First-principles data

PBE0 gives Cu₃SbSe₄ (I4̄2m) a formation energy of -0.29 eV per atom. In experiments on Cu3SbSe4 (I-42m), the formation enthalpy is -178.6 kJ/mol (powder, 298 K, EMF).
DFT-PBE gives rock-salt sodium fluoride a lattice constant a of 4.705 Å. Experiment gives NaF (Fm-3m) a = 4.62 Å (cubic).
RPBE predicts that CePO4 (P21/c) has a spin moment of Ce of 0.95 μB.
r2SCAN+D3 gives chalcopyrite cadmium tin phosphide a formation energy of -0.17 eV per atom. Experimentally, CdSnP2 (I-42d) has a formation enthalpy of -89.8 kJ/mol.